Calculated properties

- SrOs2O6 (space group P-31m), (10-11) surface, 13.6 Å film: r²SCAN avg. NN distance r_NN 1.952 Å, film thickness t from the outermost nuclear positions 12.48 Å, min. internuclear distance 1.752 Å
- In2AlPAs2 (space group No. 1), Si dopant on an Al site (Si_Al) (next to 4 As), site fraction 1/4: M11 calculated HOMO-LUMO gap 0.000 eV
- calcium iridium nickel antimonide (Ca2IrNi4Sb3) (space group No. 21), Ag dopant on a Ni site (Ag_Ni) (site 3 of 3), site fraction 1/12: r²SCAN average DOS within approximately ±0.4 eV of the Fermi level 0.754 states/eV per atom
- nickel indium nitride (Ni6In2N) (space group No. 123), neutral Ni vacancy defect (v_Ni) (13-fold site), 36-atom supercell, referenced to the pure elements: r²SCAN E_f 0.58 eV
- Ca2TiRh4As3 (space group P-4m2), Sb substituting for As (4-fold site), 1 in 9: HSE average DOS within approximately ±0.4 eV of the Fermi level 0.428 states/eV per atom
- lanthanum scandate (space group No. 11): SevenNet-l3i5+D3(BJ) (machine-learned potential) volume 15.7 Å3/atom [experimental value: LaScO3 (Pnma): volume 13.31 Å³/atom (diffraction)]
- intermetallic Mg4PdAu2 (space group No. 166): HSEsol calculated band-gap energy 0.00 eV
- calcium iridium aluminum silicide (CaIrAl4Si2) (space group No. 123), neutral Ir-on-Al antisite (Ir_Al), 32-atom supercell, referenced to the pure elements: r²SCAN E_f 0.10 eV
- lanthanum nickel oxide (LaNiO3) (space group No. 15), (0 1 0) slab, 5.4 Å thick film: r²SCAN average DOS within approximately ±0.2 eV of the Fermi level 0.237 states/eV per atom, spin polarization P close to the Fermi level 5.78 %, highest spin moment of any atom 0.880 Bohr magnetons
- MgPt4Ni3Pd (space group Fmm2): GGA-PBEsol mass density 14.85 g/cc, avg. NN distance r_NN 2.602 Å, lattice parameter along the a axis 3.740 Å, b lattice parameter 11.56 Å, unit-cell edge length c 11.25 Å, mean nearest-neighbour (NN) distance of palladium for a coordination number of 12 2.687 Å
- Heusler MnCo2Si (space group No. 225): HISS (remark: doubtful: the average over energy may be far from the value at the Fermi level itself, and can even change the other way) spin polarization P close to the Fermi level -5.32 %
- L12 ZrAl3 (space group Pm-3m): r²SCAN calculated band-gap energy 0.00 eV [experimental value: ZrAl3 (tetragonal, I4/mmm): band gap 0 eV (a metal, no gap)]
- YZnRhGe2 (space group I-4m2): GGA-PBEsol average DOS within approximately ±0.4 eV of the Fermi level 0.425 states/eV per atom
- Zn2SeTe (0 1 0) surface (space group No. 8), 10.4 Å thick film: GGA-PBEsol CBM depth below vacuum 3.66 eV
- intermetallic LaCuGa (space group No. 189): HSE (remark: doubtful: it includes the strain energy of another functional's geometry) formation energy from the elements -0.47 eV atom⁻¹
- Ti4As3 (space group I-43d): LDA average DOS within approximately ±0.4 eV of the Fermi level 0.829 states/eV per atom
- HfTiZnGa (space group I-4m2): GGA-PBEsol K_0 125 GPa
- strontium tin sulfide (SrSnS2) (space group No. 11), (1 1 0) slab, 8.8 Å thick film: HISS calculated band-gap energy 1.50 eV
- InGa3N4 (space group I-42m), (100) surface, 11.6 Å film: r2SCAN+rVV10 (remark: doubtful: it includes the strain energy of another functional's geometry) specific surface energy 2.56 J m⁻²
- titanium tantalum germanide (Ti2TaGe2) (space group No. 127): r2SCAN+D3(BJ)-ATM volume 15.8 Å3/atom
- lanthanum silver silicide (LaAg2Si2) (space group No. 139), (1 0 0) slab, 6.4 Å thick film: HSE calculated band-gap energy 0.00 eV
- lanthanum platinum aluminum silicide (LaPtAlSi2) (space group No. 107), (1 0 0) slab, 6.5 Å thick film: r2SCAN+SOC specific surface energy 1.11 J m⁻²
- NiPd2Tl (space group P4/mmm): GGA-PBEsol average DOS within approximately ±0.4 eV of the Fermi level 1.082 states/eV per atom, spin polarization P close to the Fermi level -31.32 %, highest spin moment of any atom 0.418 Bohr magnetons
- intermetallic FeCo2PdNi4 (space group No. 115), neutral Ni-on-Fe antisite (Ni_Fe), 32-atom supercell: r²SCAN average DOS within approximately ±0.4 eV of the Fermi level 0.858 states/eV per atom, spin polarization P close to the Fermi level -67.96 %, net spin magnetic moment per cell 37.82 Bohr magnetons, highest spin moment of any atom 3.065 Bohr magnetons
- sudovikovite (platinum diselenide), neutral Pt interstitial (Pt_i), 27-atom supercell: r2SCAN+D3(BJ)-ATM average DOS within approximately ±0.4 eV of the Fermi level 0.291 states/eV per atom
- Ag2HgSiSe4 (space group I-42m), (100) surface, 8.8 Å film: WC E_vac − E_VBM 5.33 eV
- TiCu3O4 (space group Cm), (010) surface, 5.9 Å film: HISS E_vac − E_VBM 6.58 eV
- intermetallic IrCo2Cu2Al5 (space group No. 12), Ga dopant on an Al site (Ga_Al) (next to 3 Al, 3 Co, 3 Cu and 2 Ir), site fraction 1/15: r²SCAN substitution energy E_sub 0.49 eV
- Ga3Al2PAs4 (0 1 0) surface (space group No. 8), 6.0 Å thick film: GGA-PBEsol specific surface energy 0.83 J m⁻²
- ZrTiCo2Ni2Zn2 (space group No. 115): GGA-PBEsol (remark: doubtful: the cell and its end members may not have kept one structure) ΔE_mix vs. I-4m2 TiCoNiZn and I-4m2 ZrCoNiZn 5.844 meV per atom
- YScCTe (space group No. 186): PET-OMAD-S (machine-learned potential) volume 19.6 Å3/atom
- titanium indium nitride (Ti2InN) (space group No. 166), Sn dopant on an In site (Sn_In), site fraction 1/7: r²SCAN average DOS within approximately ±0.4 eV of the Fermi level 0.582 states/eV per atom